Calculated properties

formula; space group; system; theory; remark; result; measured
IrLi4O4; I4/m; -; BEEF-vdW; "not the ground state; doubtful"; reciprocal of the direction-averaged inverse hole effective mass 0.902 m_e; -
Fe2ScBa3O9; P-3m1; -; DFT (PBEsol); -; "density of states within about 0.4 eV of the Fermi energy 0.272 states/eV per atom; spin polarization near the Fermi level 2.75 %; largest local spin magnetic moment μ_spin 2.466 Bohr magnetons"; -
CuCo; P-3m1; at 15 GPa; DFT-LDA; -; net spin moment 0.71 μB/atom; -
Ni4Pd4Fe; C2/m; +1% biaxial strain in the (100) plane; DFT (PBEsol); -; atomic volume 12.7 Å^3/atom; -
Al10TiTa; R-3; -0.5% biaxial strain in the (11-20) plane; DFT (PBEsol); -; "density of states within about 0.4 eV of the Fermi energy 0.448 states/eV per atom; E(ε) − E(0) 0.605 meV per atom; mean biaxial stress (tension positive) -1.187 GPa"; -
PdFeTa3; Cmme; -; DFT (PBEsol); -; atomic volume 15.7 Å^3/atom; -
Zn2V3MnO8; R-3m; +0.75% biaxial strain in the (0001) plane; BEEF-vdW; -; net spin moment 0.71 μB/atom; -
Sn3Ge7Si2; Cm; -; SCAN; doubtful: it includes the strain energy of another functional's geometry; ΔH_f 0.11 eV atom⁻¹; -
PdFe7; I4/mmm; -; DFT-LDA; -; atomic volume 11.1 Å^3/atom; -
SnInAl2Cu2Sc2; Cmmm; +2.25% biaxial strain in the (100) plane; DFT (r2SCAN); -; "density of states within about 0.2 eV of the Fermi energy 0.416 states/eV per atom; mean biaxial stress (tension positive) 3.268 GPa"; -
Co21Mn2B6; Fm-3m; at 1.5 GPa; PET-OMat-S (machine-learned potential); -; atomic volume 9.6 Å^3/atom; -
h-BN; -; -1.2% uniaxial strain along [1-100]; r2SCAN+rVV10; -; "E(ε) − E(0) 3.685 meV per atom; uniaxial stress (+ tensile, − compressive) -10.82 GPa"; -
V6Cu3Ag; Amm2; -; SevenNet-0 (machine-learned potential); doubtful: it relaxed to a cell whose proportions differ from the given one's by over 8%; atomic volume 13.6 Å^3/atom; -
Ga2Ti3; P4/mbm; -; vdW-DF3-opt2; doubtful: it includes the strain energy of another functional's geometry; ΔH_f -0.41 eV atom⁻¹; -
In4Ag4Se5S3; P1; +1% biaxial strain in the (001) plane; PET-OMat-S (machine-learned potential); -; atomic volume 27.8 Å^3/atom; -
YSc2Te3; P-3m1; -; DFT (r2SCAN); -; "density 5.795 g/cm3; mean nearest-neighbour distance 2.973 Å; length of lattice vector a 4.227 Å; c lattice constant 10.40 Å; mean bond length between the Te site and its 6 nearest neighbours 2.994 Å"; -
hcp Cu; -; -; DFT (PBEsol); -; minimum optical phonon frequency ω_min at the Γ point (imaginary modes negative) 112.6 1/cm; -
PdCo2GeSi2; P4/mmm; -; DFT-LDA; doubtful: it includes the strain energy of another functional's geometry; ΔH_f -0.32 eV atom⁻¹; -
NaLi2Ba3SbBi2; Ima2; -; DFT (PBEsol); -; ΔH_f -0.85 eV atom⁻¹; -
D1a Ni4W; -; -; hybrid DFT (HSE06); -; density of states within about 0.2 eV of the Fermi energy 0.520 states/eV per atom; -
Co2N; P-31m; -; RPA@r2SCAN; -; ΔE relative to Pnnm 12.78 meV per atom; -
HfO2; P4_2/nmc; -1.6% uniaxial strain along [110]; AK13; -; electron band mass 0.92 m_e; -
K3SbO4; Imm2; -; HSE06+BSE; -; "binding energy of the lowest zero-momentum exciton 1.748 eV; lowest bright exciton energy 2.849 eV"; -
PbSrH2O2ClBr; P3m1; -; DFT (PBEsol); -; theoretical band gap 2.87 eV; -
AlKO2; P6_3/mmc; -; SevenNet-l3i5 (machine-learned potential); -; atomic volume 11.5 Å^3/atom; AlKO2 (Pbca): volume = 14.35 Å³/atom (diffraction)
Ti5Al3; Cmmm; -; PET-OMAD-S (machine-learned potential); -; "G_Hill 47.36 GPa; isotropic Young's modulus in the Voigt–Reuss–Hill (VRH) scheme 123.3 GPa; Hill-averaged Poisson ratio 0.302; longitudinal acoustic velocity (polycrystalline average) 6.337 km/s; transverse acoustic velocity v_T in polycrystalline form 3.378 km/s; Debye temperature derived from elastic moduli 445.7 K"; -
Pd5Pt2Cr3; P4/mmm; -; PET-OMat-S (machine-learned potential); -; bulk modulus 159 GPa; -
CO2; P42/mnm; at 6 GPa; DFT-LDA; -; theoretical band gap 6.24 eV; -
NiPt2Fe3Mn2; Pmm2; at 3 GPa; hybrid DFT (HSE06); "not the ground state; doubtful: it relaxed to a cell whose proportions differ from the given one's by over 8%"; net spin moment 2.48 μB/atom; -
Lu3CoO; R-3c; -; PET-OMat-S (machine-learned potential); -; minimum optical phonon frequency ω_min at the Γ point (imaginary modes negative) 44.67 1/cm; -
rhombohedral FeBiO3; R3c; +6.75% shear strain between [1-100] and [0001]; DFT (PBEsol); -; net spin moment 0.00 μB/atom; FeBiO3 (perovskite): saturation moment per atom = 0.01 μB (in a saturating field, 5 K, weak ferromagnetism of canted antiferromagnet, epitaxial film, SQUID magnetometry)
HfRhP; Pnma; +3% biaxial strain in the (001) plane; WC; -; theoretical band gap 0.00 eV; -